## rhombohedral TlYS2 [R-3m]
DFT-PBEsol results
remark: without LO-TO splitting
highest-frequency Γ mode without LO–TO splitting: 266 cm-1

## tetragonal Ta3Ru2W [P4/mmm]
MACE-MPA-0 (machine-learned potential) results
volume per atom: 16.4 Å3/atom

## zinc-blende GaSb, +2.25% uniaxial strain parallel to [111]
PET-MAD-S 1.6 (machine-learned potential) results
volume per atom: 29.3 Å3/atom

## zinc-blende CdSe, -1.6% isotropic strain within the (001) plane
DFT-PBEsol results
volume per atom: 28.0 Å3/atom
expt.: unstrained CdSe (P63mc): volume 28.05 Å³/atom (diffraction)

## cubic BN, -2% uniaxial strain parallel to [110]
DFT-HSE06 results
computed energy band gap: 5.62 eV
expt.: unstrained BN (cubic, F-43m): band gap 6.4 eV

## tetragonal TaRhAl2 [P4/mmm]
RPBE results
volume per atom: 15.6 Å3/atom

## rock-salt HfC [Fm-3m]
DFT-PBEsol results
unit cell dimension a: 4.607 Å
ρ: 12.94 g cm⁻³
mean nearest-neighbour distance: 2.303 Å
minimum first-shell distance around C: 2.303 Å
largest C–ligand distance in the first coordination shell: 2.303 Å
expt.: a = 4.63 Å (fcc, pyrolytic deposit), density 12.7 g/cm³ (face-centred cubic, theoretical density)

## tetragonal Pt2Si, +2.25% uniaxial strain parallel to [100]
DFT-r2SCAN results
volume per atom: 15.5 Å3/atom
expt.: unstrained Pt2Si (I4/mmm): volume 15.49 Å³/atom (diffraction)

## trigonal HfSiC2 [P3m1], -0.8% uniaxial strain parallel to [1-100]
DFT-PBEsol results
electron band mass: 0.35 m_e

## LaRhGe3 [I4mm]
DFT-r2SCAN results
ρλ product along [001]: 18.08 10⁻¹⁶ Ω m²

## hexagonal HfP2 [P6/mmm]
DFT-r2SCAN results
ρ: 8.372 g cm⁻³
mean nearest-neighbour distance: 2.531 Å
unit cell dimension a: 4.083 Å
unit cell dimension c: 3.303 Å
average distance from the P site to its 3 nearest neighbors: 2.357 Å
expt.: HfP2 (Pnma): density 8.165 g/cm³ (X-ray)

## trigonal Rb2PdC2 [P-3m1], in the unit cell of K2PdC2
DFT-PBEsol results
lowest zone-centre optic mode frequency (negative when imaginary): 44.73 cm-1
mean electronic dielectric constant ε∞: 5.437
direction-averaged n(0): 2.332

## VCl2 [Fm-3m]
DFT (LDA) results
average DOS within approximately ±0.2 eV of the Fermi level: 0.717 states/eV per atom
mean Fermi velocity ⟨vF⟩: 2.074 10⁵ m/s
spin polarization near EF: 99.92 %
maximum local spin moment: 2.466 μB

## tetragonal MoW2 [I4/mmm]
DFT-PBEsol results
single-crystal elastic constant C13: 201.5 GPa
single-crystal elastic constant C33: 532.1 GPa
single-crystal elastic constant C44: 135.7 GPa
VRH Poisson's ratio: 0.297
longitudinal acoustic velocity (polycrystalline average): 5.547 km s⁻¹
polycrystalline shear wave velocity: 2.982 km s⁻¹

## rock-salt ZrN
DFT (LDA) results
single-crystal elastic constant C44: 125.5 GPa
VRH Poisson's ratio: 0.255
longitudinal acoustic velocity (polycrystalline average): 8.198 km s⁻¹
polycrystalline shear wave velocity: 4.705 km s⁻¹
Debye temperature from elastic constants: 687.6 K
expt.: C44 138 GPa (rock salt), Poisson's ratio 0.25, Debye temperature 515 K (calorimetric)

## tetragonal TiRhCoAl [P4mm]
DFT-PBE results
ρλ product along [001]: 37.92 10⁻¹⁶ Ω m²

## tetragonal CsKH2F4 [I422]
DFT-r2SCAN results
computed energy band gap: 7.29 eV

## tr3-CaSi2, under 4 GPa
optB88-vdW results
volume per atom: 21.4 Å3/atom
expt.: CaSi2 (P-3m1) at ambient pressure: volume 22.25 Å³/atom (diffraction)

## rutile-type RuO2, -3% isotropic strain within the (001) plane
GFN1-xTB (tight binding) results
volume per atom: 10.1 Å3/atom
expt.: unstrained RuO2 (P42/mnm): volume 10.45 Å³/atom (diffraction)

## zinc-blende BeSe
PBE+D3 results
computed energy band gap: 3.78 eV
expt.: band gap 4.3 eV (adamantine, 300 K)

## trigonal InAl2PAs2 [P3m1]
HSE06@PBE results
computed energy band gap: 1.58 eV

## trigonal MgBe2N2 [P-3m1], under 3 GPa
DFT-PBEsol results
lowest zone-centre optic mode frequency (negative when imaginary): 336.0 cm-1
κl,avg (300 K): 45.28 W/mK
κph(300 K) perpendicular to the c axis: 52.43 W/mK
c-axis phonon thermal conductivity κph at T = 300 K: 31.00 W/mK
average κL at 300 K (isotopically pure): 47.73 W/mK

## half-Heusler TiPtGe [F-43m]
DFT-PBEsol results
ΔEf: -0.90 eV/atom

## sphalerite (ZnS), +2% isotropic strain within the (001) plane
PBEsol on HSE06 bands+SOC results
electron mobility averaged over all directions at 300 K: 442.4 cm2/V·s
mean μe in the strained plane at 300 K: 445.0 cm2/V·s
electron mobility μe normal to the strain plane at 300 K: 437.3 cm2/V·s
isotropically averaged hole mobility (T = 300 K): 66.43 cm2/V·s
average hole drift mobility in the plane of strain at 300 K: 56.60 cm2/V·s
300 K hole mobility in the direction normal to the strained plane: 86.09 cm2/V·s
expt.: unstrained ZnS (cubic, F-43m): hole mobility 0.001 m²/(V s) (298 K); unstrained ZnS (sphalerite, F-43m): electron mobility 180 cm²/(V s) (298 K)

## tetragonal B2NAs [P-4m2], -1.5% uniaxial strain parallel to [110]
DFT-r2SCAN results
volume per atom: 9.5 Å3/atom

## ScInAlN3 [P3m1]
DFT-r2SCAN results
volume per atom: 10.8 Å3/atom

## rhombohedral InAlN2 [R3m], +1.5% isotropic strain within the (0001) plane
PBEsol on HSE06 bands+SOC results
electron mobility averaged over all directions at 300 K: 1350 cm2/V·s
mean μe in the strained plane at 300 K: 1330 cm2/V·s
electron mobility μe normal to the strain plane at 300 K: 1388 cm2/V·s
isotropically averaged hole mobility (T = 300 K): 53.49 cm2/V·s
average hole drift mobility in the plane of strain at 300 K: 72.68 cm2/V·s
300 K hole mobility in the direction normal to the strained plane: 15.11 cm2/V·s

## Na2Zn [I4/mcm], on the lattice of Na2Au
DFT-PBEsol results
mean nearest-neighbour distance: 2.964 Å
average distance from the Zn site to its 10 nearest neighbors: 3.001 Å

## cubic LuNi2Sn [Fm-3m], in the unit cell of LuPd2Sn
DFT (LDA) results
magnetic moment per atom: 0.00 Bohr magnetons per atom

## A15 Ta3Sn
DFT (LDA) results
ΔEf: -0.07 eV/atom

## trigonal CdZn2S3 [P3m1]
AM05 results
ΔEf: -0.62 eV/atom

## cubic Au2S [Pn-3m], under 1 GPa
rSCAN results
volume per atom: 24.2 Å3/atom
expt.: Au2S (Pn-3m) at ambient pressure: volume 21.09 Å³/atom (diffraction)